DFT results

Ta₅N₃ in P-3c1, #165 by r2SCAN meta-GGA => heat of formation -1.05 eV atom⁻¹
Ag3GaI4 in Cm by r²SCAN+rVV10 => crystallographic density Dx 5.62 g/cm3, energy relative to the most stable decomposition products 123 meV per atom, cohesive energy Ec 2.53 eV atom⁻¹
Hf₃Mo₂N₃ in I4/mmm, #139 by r2SCAN meta-GGA => heat of formation -1.48 eV atom⁻¹
chromium tetraboride (CrB₄) in Pnnm, #58 by r2SCAN meta-GGA => atomic volume 7.3 Å^3/atom; vs observed: CrB4 (Immm): volume = 7.45 Å³/atom (diffraction)